DFT results

According to DD-r²SCANH with spin-orbit coupling, Ag2WO4 (space group Pnn2) (on the HSE06 structure) has a calculated direct gap Eg^dir of 3.96 eV. As measured, it has an optical gap of 3.22 eV (at an unstated temperature, on a commercial sample).

At the DFT (PBEsol) level, BaSrTi2O6 (space group Fm-3m) shows a calculated direct gap Eg^dir of 1.83 eV. In experiments on BaSrTi2O6 (alloy, Pm-3m), the smallest direct gap is 3.96 eV (film, optical transmittance).

At the HSE06 with spin-orbit coupling level, chalcopyrite MgSiP2 (on the r2SCAN structure) shows a calculated direct gap Eg^dir of 2.00 eV. Experimentally, MgSiP2 (I-42d) has a band gap of 2.34 eV (chalcopyrite, UV-vis-NIR transmittance).

At the B3LYP level, filled skutterudite CeFe4P12 (space group Im-3) (on the r2SCAN structure) shows a calculated direct gap Eg^dir of 1.84 eV. Experimentally, it has a band gap of 0.13 eV (filled skutterudite, single crystal, fit to activated behaviour).

At the r²SCAN, corrected for spin-orbit coupling level, CdI2-type GeI2 (space group P-3m1) shows a calculated direct gap Eg^dir of 2.22 eV. As measured, it has a band gap of 2.59 eV (optical measurement).

At the AM05 level, K2Ce(PO4)2 (space group I4_1/amd) shows a calculated direct gap Eg^dir of 1.53 eV. When K2Ce(PO4)2 (P21/c) is measured, the band gap is 2.46 eV (optical absorption).

According to PBE0, In4Te3 (space group Pnnm) has a calculated direct gap Eg^dir of 1.22 eV. As measured, it has a band gap of 0.48 eV (In4Se3 type, orthorhombic, direct).

According to r²SCAN0, TlAgSe2 (space group P-31m) (remark: it relaxed far from the starting structure) has a calculated direct gap Eg^dir of 0.76 eV.